With HSE06, we obtain for LuGeTe3 [P-31m] a calculated direct band gap of 1.57 eV, a calculated Eg (with SOC) of 0.91 eV and a calculated Eg^dir (with SOC) of 1.48 eV.

Calculations on RbLiZrSe3 [P21/m] with HSE06 yield a calculated direct band gap of 1.78 eV, a calculated Eg (with SOC) of 1.64 eV and a calculated Eg^dir (with SOC) of 1.64 eV.

Calculations on BaY2F8 [C2/m] with HSE06 yield a calculated direct band gap of 9.58 eV and a calculated Eg (with SOC) of 9.50 eV.

Calculations on AsTe [C2] with r²SCAN+rVV10 yield a calculated direct band gap of 0.98 eV and a calculated Eg (with SOC) of 0.67 eV.

With HSE06, we obtain for AgMnF4 [I41md] a calculated direct band gap of 2.77 eV.

With HSE06, we obtain for C11H16O2S5 [P21] a calculated direct band gap of 3.21 eV and a calculated Eg (with SOC) of 3.21 eV.

Calculations on Rb4Ca3F10 [I4/mmm] with HSE06 yield a calculated direct band gap of 8.33 eV and a calculated Eg (with SOC) of 8.26 eV.

With HSE06, we obtain for K2NpPuBr8 [P-1] a calculated direct band gap of 2.68 eV.

Calculations on GaPO4 [Cc] with r2SCAN yield a calculated direct band gap of 5.46 eV. Measurements on GaPO4 (P3121) find a band gap of 7.1 eV.

Calculations on TiMnCoSi [F-43m] with HSE06 yield a calculated direct band gap of 1.76 eV and a calculated Eg (with SOC) of 1.52 eV.

With r2SCAN, we obtain for Ca2CeF8 [C2/m] a calculated direct band gap of 2.16 eV.

With HSE06, we obtain for YBi3Ti3O12 [Pc] a calculated direct band gap of 4.01 eV, a calculated Eg (with SOC) of 3.58 eV and a calculated Eg^dir (with SOC) of 3.74 eV.

With HSE06, we obtain for SrCaNI [R3m] a calculated direct band gap of 3.15 eV, a calculated Eg (with SOC) of 3.08 eV and a calculated Eg^dir (with SOC) of 3.14 eV.

Calculations on C14H10ClN3Pd [C2/c] with HSE06 yield a calculated direct band gap of 2.68 eV and a calculated Eg (with SOC) of 2.65 eV.

With r²SCAN+rVV10, we obtain for C3H14F2N2O13S2U2 [P21] a calculated direct band gap of 2.64 eV and a calculated Eg (with SOC) of 2.27 eV.

With r²SCAN+rVV10, we obtain for C12H10CoN2O6 [C2/c] a calculated direct band gap of 1.68 eV.

Calculations on AuGeAs [C2] with HSE06 yield a calculated direct band gap of 0.77 eV, a calculated Eg (with SOC) of 0.48 eV and a calculated Eg^dir (with SOC) of 0.76 eV.

With GW (G0W0 from r²SCAN), we obtain for Zn2TeSe [P3m1] a calculated direct band gap of 1.85 eV, a quasiparticle renormalization factor Z at the VBM of 0.79, a Z_CBM of 0.80, a calculated Eg (with SOC) of 1.59 eV and a calculated Eg^dir (with SOC) of 1.59 eV. Experimentally, ZnSe0.5Te0.5 (alloy, F-43m) has a band gap of 2.12 eV and a band gap of 2.3 eV.

Calculations on Rb2Li2GeS4 [C2/c] with r²SCAN+rVV10 yield a calculated direct band gap of 3.12 eV.

Calculations on PuO2(SeO3) [P21/m] with HSE06 yield a calculated direct band gap of 3.02 eV.

With HSE06, we obtain for Na7Al(CO3)2(HCO3)2F4 [P-1] a calculated direct band gap of 7.04 eV and a calculated Eg (with SOC) of 7.01 eV.

With HSE06, we obtain for Ne [Fm-3m] a calculated direct band gap of 14.92 eV and a calculated Eg (with SOC) of 14.88 eV. Experiment gives Ne (Fm-3m) a band gap of 21.58 eV (at an unstated temperature, by optical transmission, on a film).

Calculations on Li2NiSiO4 [Pc] with r²SCAN+U yield a calculated direct band gap of 3.43 eV.

Calculations on V2O3F [Imma] with HSE06 yield a calculated direct band gap of 1.91 eV.